DFT results

compound; symmetry; case; functional; remark; volume [Å³/atom]; observed
36H-SiC; -; -0.75% biaxial strain in the (0001) plane; r²SCAN+D3(BJ); -; 10.1; unstrained SiC (P3m1): volume = 10.33 Å³/atom (diffraction)
CsRbNbCl4Br2; I-4m2, #119; -; r²SCAN; -; 31.3; -
Hf2ZrSnO8; P-42m; -; r²SCAN; -; 11.0; -
BaSrCr4O8; P-31m; -; rigid-ion Morse (force field); doubtful: it relaxed to a cell whose proportions differ from the given one's by over 8%; 14.8; -
Sc4NbP5; Immm, #71; -; r²SCAN; -; 18.1; -
PtRu; R-3m, #166; -; GGA-PBEsol; -; 14.1; -
Al4CO4; Cmc21, #36; -1% biaxial strain in the (001) plane; HSE; -; 12.2; unstrained Al4CO4 (Cmc21): volume = 12.46 Å³/atom (diffraction)
Ti2AlN; P63/mmc, #194; -; GGA-PBEsol; -; 12.9; -